| compound | space group | method | result | measured |
|---|---|---|---|---|
| SnGe$_{2}$Te$_{3}$ | P3m1 | r2SCAN, of the electrons alone, at long wavelengths | birefringence 0.618; refractive index 6.280 | - |
| Ga$_{4}$In$_{5}$Cs$_{3}$ | I$\bar{4}$m2 | HSE06 | calculated band gap 0.5 eV | - |
| NiCo2O4 | P4122 | r2SCAN+U | volume 10 Å³ per atom | - |
| Sn$_{3}$NiSr | I4mm | r2SCAN, for the best-conducting or the mean polarisation | energy of the lowest plasmon for the best-conducting or the mean polarisation 13.00 eV | - |
| ZnCaAsH | P3m1 | r2SCAN, of the electrons alone, at long wavelengths | refractive index 3.041; birefringence 0.271 | - |
| TiInSbO$_{6}$ | P4$_{2}$nm | HSE06 | calculated band gap 3.8 eV | - |
| thallium antimonide | Pm$\bar{3}$m | r2SCAN+rVV10 | volume 28 Å³ per atom | volume 28.76 Å³/atom (diffraction) |
| Sr$_{2}$BaBr$_{5}$Cl | Amm2 | r2SCAN | net moment 0.0 μB per atom | - |